DFT results

Calculations on Hg3CdTe4 in P-43m with r2SCAN+rVV10 yield a hyperbolic bandwidth of 0.00 eV, a chroma √(a*² + b*²) of 9, a L* colour parameter of 68, a color coordinate a* of 1, a b* of 9 and a total solar absorptance of a smooth, flat surface of 66 %.
Calculations on sillenite-type Bi12SiO20 with HSE06 yield a static dielectric constant ε0 of 52.8. Experiment gives it a static permittivity of 56.
With HSE06, we obtain for Lu2SiO5 in P21/c a calculated direct gap Eg^dir of 6.66 eV and a calculated SOC-corrected band gap of 6.34 eV. When Lu2SiO5 (C2/c) is measured, the optical gap is 6.6 eV (8 K).
With HSE06, of the electrons alone, at long wavelengths, we obtain for orthorhombic Li2SnTeO6 in #34 a Δn of 0.117 and a refraction index of 1.835.